DFT results

Calculations on Rb2NaRhF6 (Fm-3m, no. 225) with PBE yield a volume of 16 Å³ per atom. As measured, Rb2NaRhF6 (Fm-3m) has a volume of 15.31 Å³/atom (diffraction).